Calculations on GaBP<sub>2</sub> (space group P3m1) with PBEsol yield a calculated density of 3.801 g/cm3, an average nearest-neighbour interatomic distance of 2.074 Å, a length of lattice vector a of 3.489 Å, a c of 5.906 Å and an average distance from the B site to its 4 nearest neighbors of 2.071 Å.

With PBEsol, we obtain for potarite (HgPd) a calculated density of 14.93 g/cm3, an average nearest-neighbour interatomic distance of 2.839 Å, a length of lattice vector a of 3.023 Å, a c of 3.735 Å and an average distance from the Hg site to its 12 nearest neighbors of 2.900 Å. In the lab, HgPd (P4/mmm) shows a density of 15.09 g/cm³ (potarite, calculated from cell, X-ray) and a = 3.027, c = 3.697 Å (296 K, powder XRD).

With r²SCAN, we obtain for CaZn2P2 (space group P-3m1) (-2% uniaxial strain along [0001]) a CBM effective mass of 0.32 m_e.

Calculations on dolomite-type SrB2SnO6 (space group R-3) with PBEsol yield a V/N of 11.9 Å^3/atom. Measurements on it find a volume of 11.82 Å³/atom (diffraction).

With PBEsol, we obtain for ZnO (space group F-43m) a V/N of 11.8 Å^3/atom. As measured, ZnO (P63mc) has a volume of 11.90 Å³/atom (298 K, diffraction).

Calculations on InAg<sub>2</sub>Hf (space group Fm-3m) with LDA yield a lowest ω<sub>opt</sub>(Γ) (< 0 if imaginary) of 115.0 cm⁻¹.

With PBE, we obtain for NbN (space group P6<sub>3</sub>mc) (remark: doubtful: it includes the strain energy of another functional's geometry) an energy difference ΔE with respect to the P63/mmc phase of 359.8 meV per atom.

With HSE06, we obtain for KO<sub>3</sub>Br (space group R3m) a calculated electronic band gap of 5.06 eV.